Calculated properties

| formula | symmetry | system | method | calculated band gap [eV] | measured |
|---|---|---|---|---|---|
| Br2 Li4 O1 | I4/mmm, tetragonal | - | PBEsol+D3(BJ) | 4.3 | - |
| B2 P1 Sb1 | R3m, rhombohedral | +2% axial strain along [11-20] at fixed cross-section | M06-SX | 0.7 | - |
| In1 S1 Sb3 Se3 Te2 | Cm, monoclinic | - | r²SCAN+D3(BJ)-ATM | 0.5 | - |
| anatase titania | I4_1/amd, tetragonal | +1.5% axial strain along [100] at fixed cross-section | HLE17 | 2.1 | unstrained TiO2 (anatase, I41/amd): band gap = 3.2 eV (bulk) |
| niobium oxide diiodide | C2, monoclinic | - | DD-r²SCANH | 2.0 | NbOI2 (C2): optical gap = 1.74 eV (nanostructure, 100 nm, optical absorption) |
| cubic aluminum arsenide | - | -1% equibiaxial strain in (111) | DFT (PBEsol) | 1.3 | unstrained AlAs (F-43m): band gap = 2.15 eV (300 K) |
| Ir1 Sc2 Zn1 | Fm-3m, cubic | - | DFT (LDA) | 0.0 | - |
| Co2 Sb2 Ta1 V1 | P-4m2, tetragonal | - | PBEsol+DMFT | 0.0 | - |